First-principles data

r²SCAN run on tetragonal LaAgSbF (space group No. 129) (remark: doubtful: the gap is so narrow that the bands may be crossed or inverted) finished: calculated electronic band gap = 0.08 eV
GGA-PBEsol run on monoclinic Ru4Rh2NiAl7 (space group No. 12), at 6 GPa finished: calculated electronic band gap = 0.00 eV
HSE run on rhombohedral Sc5Hf3O8 (space group No. 166) finished: calculated electronic band gap = 0.00 eV
DD-r2SCANH run on wurtzite-derived Mg2PN3 finished: calculated electronic band gap = 6.14 eV [lab value: band gap = 5.0 eV (powder, diffuse reflectance)]
vdW-DF2 run on 3R-Nb2CS2, +1.6% uniaxial strain along [11-20] finished: calculated electronic band gap = 0.00 eV [lab value: unstrained Nb2CS2 (MXene): band gap = 0 eV (a metal, no gap)]
HSE run on cubic IrSn2 (space group No. 225), +0.8% biaxial strain in the (001) plane finished: calculated electronic band gap = 0.00 eV [lab value: unstrained IrSn2 (Fm-3m): band gap = 0 eV (a metal, no gap)]
GGA-PBEsol run on tetragonal Fe2ZnAl (space group No. 139), spins alternating (110) planes finished: calculated electronic band gap = 0.00 eV
HSE run on Hg4SSe2Te (space group R3m) finished: calculated electronic band gap = 0.00 eV
AM05 run on tetragonal Cu2BiInSe4 (space group No. 121) finished: calculated electronic band gap = 0.64 eV
GGA-PBEsol run on hexagonal InBi2 (space group No. 191), +1.6% uniaxial strain along [1-100] finished: calculated electronic band gap = 0.00 eV
WC run on W2CrMn (space group Fm-3m), on the lattice of V2CrMn finished: calculated electronic band gap = 0.00 eV
HSE run on trigonal HgCd3S3Te (space group No. 156), on the lattice of HgZn3S3Te finished: calculated electronic band gap = 0.35 eV
sX-LDA run on wurtzite CdS, +1.5% shear strain between [0001] and [11-20] finished: calculated electronic band gap = 1.75 eV [lab value: unstrained CdS (greenockite, P63mc): band gap = 2.4 eV]
TASK run on tetragonal K3ScF6 (space group No. 87) finished: calculated electronic band gap = 8.89 eV
GGA-PBEsol run on orthorhombic Ti2SiGeO8 (space group No. 51) finished: calculated electronic band gap = 1.17 eV
LAK run on A15 V3Au (space group No. 223), -0.75% biaxial strain in the (111) plane finished: calculated electronic band gap = 0.00 eV [lab value: unstrained V3Au (A15, Pm-3n): band gap = 0 eV (a metal, no gap)]